Simulation summary

alumina (space group R3m) by PBEsol+D3(BJ) → cell volume per atom 9.1 Å^3/atom; vs experiment: Al2O3 (R-3c): volume 8.47 Å³/atom (300 K, diffraction)